We ran GGA-PBEsol on tetragonal TeMoO6 [P4/mmm] (under an applied pressure of 5 GPa) and found that its a-axis lattice constant is 3.758 Å, its cell length c is 7.508 Å, its ρ is 5.005 g/cm3 and its mean distance to the closest neighbouring atom is 1.876 Å. When unstrained Y2O3 (Ia-3) is measured, the density is 5.01 g/cm³ (theoretical density). We ran r²SCAN on monoclinic Y2O3 [P2_1/m] ((010) in-plane biaxial strain of -0.75%) and found that its a-axis lattice constant is 9.033 Å, its b is 3.398 Å, its cell length c is 9.213 Å, its ρ is 5.530 g/cm3, its mean distance to the closest neighbouring atom is 2.246 Å and its shortest O nearest-neighbour distance is 2.177 Å. As measured, InGaO3 (P63/mmc) at ambient pressure has a = 3.31, c = 12.039 Å (database record of J. Inorg. Nucl. Chem. 30). When hexagonal InGaO3 (under an applied pressure of 3 GPa) is calculated with GGA-PBEsol, the a-axis lattice constant is 3.312 Å, the cell length c is 12.00 Å, the ρ is 6.775 g/cm3, the mean distance to the closest neighbouring atom is 1.981 Å, the shortest Ga nearest-neighbour distance is 1.912 Å and the longest center-to-vertex distance in the Ga coordination polyhedron is 1.951 Å. We ran GGA-PBEsol on tetragonal Ti5C2N3 [I4/mmm] ((110) in-plane biaxial strain of -0.5%) and found that its a-axis lattice constant is 2.992 Å, its cell length c is 21.09 Å, its ρ is 5.371 g/cm3, its mean distance to the closest neighbouring atom is 2.103 Å, its shortest C nearest-neighbour distance is 2.097 Å and its longest center-to-vertex distance in the C coordination polyhedron is 2.123 Å. When hexagonal NbCr6Ru6B8 [P6/m] is calculated with GGA-PBE, the a-axis lattice constant is 9.165 Å and the cell length c is 2.957 Å. When trigonal Cd2SSe [P3m1] (ordering with P3m1 symmetry, 33% of pairs unlike) is calculated with GGA-PBEsol, the a-axis lattice constant is 4.204 Å, the cell length c is 20.59 Å, the ρ is 5.308 g/cm3 and the mean distance to the closest neighbouring atom is 2.554 Å. We ran GGA-PBE on VRuNiSi [I-4m2] (at 16 GPa) and found that its a-axis lattice constant is 4.171 Å, its cell length c is 5.432 Å, its ρ is 8.393 g/cm3, its mean distance to the closest neighbouring atom is 2.489 Å and its average distance from the Ru site to its 10 nearest neighbors is 2.534 Å. We ran GGA-PBE on rhombohedral MgCdSn2O6 [R3] and found that its a-axis lattice constant is 5.455 Å, its cell length c is 14.65 Å, its ρ is 6.205 g/cm3, its mean distance to the closest neighbouring atom is 2.094 Å, its shortest Mg nearest-neighbour distance is 2.105 Å and its longest center-to-vertex distance in the Mg coordination polyhedron is 2.233 Å. When MgCdZn2O4 [R3m] (+0.75% biaxial strain in the (0001) plane) is calculated with GGA-PBE, the a-axis lattice constant is 3.364 Å, the cell length c is 33.13 Å, the ρ is 5.085 g/cm3, the mean distance to the closest neighbouring atom is 2.017 Å, the shortest Mg nearest-neighbour distance is 1.968 Å and the longest center-to-vertex distance in the Mg coordination polyhedron is 2.031 Å. We ran GGA-PBEsol on cubic BaCaTi2O6 [Fm-3m] and found that its a-axis lattice constant is 7.839 Å, its ρ is 5.089 g/cm3 and its mean distance to the closest neighbouring atom is 2.122 Å. When NiMn [R-3m] (-1.5% biaxial strain in the (0001) plane) is calculated with DFT-LDA, the a-axis lattice constant is 2.364 Å, the cell length c is 12.14 Å, the ρ is 9.635 g/cm3, the mean distance to the closest neighbouring atom is 2.364 Å, the shortest Mn nearest-neighbour distance is 2.364 Å and the longest center-to-vertex distance in the Mn coordination polyhedron is 2.441 Å. In experiments on RuAs2 (Pnnm), a = 5.41, b = 6.17 Å (on the paper's own axes). In experiments on unstrained RuAs2 (loellingite, Pnnm), the density is 8.364 g/cm³ (298 K). When marcasite-type RuAs2 [Pnnm] (-0.75% [010] uniaxial strain) is calculated with GGA-PBEsol, the a-axis lattice constant is 5.446 Å, the b is 6.125 Å, the cell length c is 2.967 Å, the ρ is 8.419 g/cm3, the mean distance to the closest neighbouring atom is 2.424 Å and the shortest Ru nearest-neighbour distance is 2.424 Å. When trigonal HfTaSnS6 [P3m1] (under an applied pressure of 2 GPa) is calculated with PBE+D3(BJ), the a-axis lattice constant is 3.504 Å, the cell length c is 16.80 Å, the ρ is 6.232 g/cm3, the mean distance to the closest neighbouring atom is 2.513 Å, the shortest Hf nearest-neighbour distance is 2.512 Å and the longest center-to-vertex distance in the Hf coordination polyhedron is 2.514 Å. When monoclinic HfTiS4 [Pc] is calculated with GGA-PBE, the a-axis lattice constant is 6.038 Å, the b is 5.973 Å, the cell length c is 6.246 Å, the ρ is 5.229 g/cm3, the mean distance to the closest neighbouring atom is 2.446 Å and the lattice parameter β (conventional cell) is 90.64 deg. Experiment gives LiBeAs (P4/nmm) a = 3.749, c = 6.219 Å (diffraction) and a density of 3.41 g/cm³ (ZrSiS type, single crystal). When tetragonal LiBeAs [P4/nmm] is calculated with GGA-PBE, the a-axis lattice constant is 3.748 Å, the cell length c is 6.199 Å, the ρ is 3.466 g/cm3, the mean distance to the closest neighbouring atom is 2.444 Å, the shortest Li nearest-neighbour distance is 2.664 Å and the longest center-to-vertex distance in the Li coordination polyhedron is 2.848 Å. We ran GGA-PBEsol on ZrAgGe [I4/mmm] (+1% uniaxial strain along [110]) and found that its a-axis lattice constant is 3.894 Å, its cell length c is 14.26 Å, its ρ is 8.348 g/cm3, its mean distance to the closest neighbouring atom is 2.719 Å, its shortest Ge nearest-neighbour distance is 2.709 Å and its longest center-to-vertex distance in the Ge coordination polyhedron is 2.811 Å.